{"formula": "B3AlN3As", "sg": "Pm", "xc": "DFT-HSE06", "average volume per atom [Å³ per atom]": 10.0}
{"formula": "LiCaZnF6", "sg": "P312", "xc": "DFT-HSE06", "remark": "doubtful: the run may have ended in a false, metastable or unconverged electronic or spin state", "lowest Γ-point phonon frequency excluding acoustic modes (imaginary reported as negative) [cm^-1]": -382.5}
{"formula": "Li2AuIn", "sg": "F-43m", "xc": "DFT-r2SCAN", "density [g/cm3]": 7.953, "⟨d_NN⟩ [angstrom]": 2.806, "lattice parameter a [angstrom]": 6.479, "average nearest-neighbor distance at the 8-coordinate Au site [angstrom]": 2.806, "observed": "a = 6.466 Å (diffraction)"}
{"formula": "ZrTaAlC", "sg": "P63mc", "xc": "DFT-HSE06", "remark": "doubtful: it includes the strain energy of another functional's geometry", "formation energy per atom [eV atom⁻¹]": -0.75}
{"formula": "AlNbO4", "sg": "F-43m", "xc": "DFT-PBEsol", "K_0 [GPa]": 96}
{"formula": "Sn4CdSe5", "sg": "I4/m", "xc": "DFT-PBEsol", "formation energy per atom [eV atom⁻¹]": -0.44}
{"formula": "Ni4Ag", "sg": "R-3m", "xc": "AM05", "total magnetic moment per atom [μB/atom]": 0.46}
{"formula": "SrCu2In5", "sg": "C2/m", "xc": "DFT-r2SCAN", "remark": "without LO-TO splitting", "highest-frequency Γ mode without LO–TO splitting [cm^-1]": 192}
{"formula": "Ba2CoZnN", "sg": "P4/mmm", "xc": "DFT-r2SCAN", "lowest Γ-point phonon frequency excluding acoustic modes (imaginary reported as negative) [cm^-1]": 42.00}
{"formula": "RbKZnO2", "sg": "I4mm", "xc": "DFT-r2SCAN", "formation energy per atom [eV atom⁻¹]": -1.41}
{"formula": "Sr2Ir2AlSi", "sg": "P4mm", "case": "-4.5% biaxial strain in the (001) plane", "xc": "HSE12", "electronic density of states near the Fermi level (within about 0.2 eV) [states/eV per atom]": 0.526}
{"formula": "FrLiHgS2", "sg": "I-4m2", "xc": "DFT-PBEsol", "K_0 [GPa]": 29}